First-principles data

NbMo4 (C2/m, #12) | DFT (r2SCAN) | E_form: -0.06 eV/atom
Cs2Cu2F7 (C2/m, #12) | DFT (r2SCAN) | separation of the two highest valence bands in the VBM spin channel: 0.00 eV
CuInTe2 (copper indium telluride) (R3m, #160) | r²SCAN+rVV10 | Bader partial charge averaged over Cu sites: 0.21 e | Bader partial charge averaged over In sites: 0.76 e | Bader partial charge averaged over Te sites: -0.48 e
C4H6O6Zn (P2_1/c, #14) | r²SCAN+rVV10 | single-crystal elastic constant C46: 1.3 GPa
CeScI6 (P-31m, #162) | r²SCAN+rVV10 | CBM effective mass: 11.00 mₑ
Pd2Pt3Cu4 (C2/m, #12) | DFT (r2SCAN) | L* (CIELAB colour): 85 | CIELAB a*: 1 | b*: 4 | CIELAB chroma: 4
C12H26N2O10 (P-1, #2) | r²SCAN+rVV10 | atomic volume: 7.8 Å3/atom [measured: volume 8.23 Å³/atom (120 K, diffraction)]
FeRu6Al5 (Immm, #71) | DFT (r2SCAN) | Bader partial charge averaged over Fe sites: 0.55 e | Bader partial charge averaged over Ru sites: -1.81 e | Bader partial charge averaged over Al sites: 2.06 e
Li2CuNpS4 (P2/m, #10) | DFT (r2SCAN) | atomic volume: 18.4 Å3/atom
Rb2Mn(SeO4)2·6H2O (P2_1/c, #14) | r²SCAN+U | ΔE_hull: 0.0 meV per atom | density ρ: 2.79 g/cc [measured: density 2.763 g/cm³]
Cu8Ge3 (C2/m, #12) | DFT (r2SCAN) | free-carrier plasma frequency: 6.43 eV | Fermi velocity v_F (rms): 8.04 ×10⁵ m/s | resistivity–mean free path product (ρλ): 10.4 ×10⁻¹⁶ Ω m² | ħω_p,min: 5.54 eV | ħω_p (max): 6.97 eV | ρλ along the most favorable axis: 8.85 ×10⁻¹⁶ Ω m²
Ni5As (C2/m) | DFT (r2SCAN) | Ni 3d partial density of states at the Fermi level per eV per Ni atom: 1.08 | As 4s partial density of states at the Fermi level per eV per As atom: 0.060 | As 4p partial density of states at the Fermi level per eV per As atom: 0.25
BaS3O9 (P2_1, #4) | DFT (r2SCAN) | effective mass of holes at an angle of 4° to [101]: 31 mₑ | effective hole mass parallel to b: 33 mₑ
Fe7PtN2 (Fm-3m, #225) | DFT (r2SCAN) | DOS(E_F) (with SOC): 0.40 per eV per atom | spin-orbit-corrected cohesive energy E_coh: 4.83 eV/atom
K2VSe2S (P-1) | r²SCAN+rVV10 shifted to the HSE06 gap | calculated absorption onset energy minus bandgap: 0.12 eV | optical absorption edge at 10 μm⁻¹ (direct transitions only): 2.76 eV | direct-transition absorption coefficient α(589 nm): 0.00 per μm | η_max of an ideal 0.5 μm thick solar cell (direct transitions only): 15.6 %
Y2TiIr3 (P6_3/mmc, #194) | DFT (r2SCAN) | ⟨ε_2^inter⟩ (800–2500 nm): 38
La4InSb2 (I-42d, #122) | r²SCAN+rVV10 | single-crystal elastic constant C11: 101 GPa | single-crystal elastic constant C12: 26.0 GPa | single-crystal elastic constant C13: 29.3 GPa | single-crystal elastic constant C33: 103 GPa | single-crystal elastic constant C44: 23.4 GPa | single-crystal elastic constant C66: 21.3 GPa
Ga2TeSeS (Cc, #9) | hybrid DFT (HSE06) | calculated band gap E_g: 2.30 eV
YScGaGe (Amm2, #38) | DFT (r2SCAN) | net magnetic moment μ: 0.00 Bohr magnetons per atom
BiSbS3 (Pnma) | r²SCAN + spin-orbit coupling | valence-band spin splitting: 0.00 meV | spin-splitting parameter α of the valence band: 0.00 eV Å | conduction-band spin splitting: 0.00 meV | conduction band spin splitting parameter α_c: 0.00 eV Å
C4H12N6NiS2 (P2_1/c, #14) | r²SCAN + spin-orbit coupling | r2SCAN gap with SOC: 1.77 eV
C14H7NaO8 (P-1, #2) | r²SCAN+rVV10 | E_form: -0.61 eV/atom
CuMgIn2Te4 (I-42m, #121) | r²SCAN+rVV10 | Cu 3d partial density of states at the Fermi level per eV per Cu atom: 0.070 | In 5s partial density of states at the Fermi level per eV per In atom: 0.49 | In 5p partial density of states at the Fermi level per eV per In atom: 0.15 | Te 5s partial density of states at the Fermi level per eV per Te atom: 0.044 | Te 5p partial density of states at the Fermi level per eV per Te atom: 0.30
Y5Fe2Ag (I4/mcm, #140) | DFT (r2SCAN) | atomic volume: 25.3 Å3/atom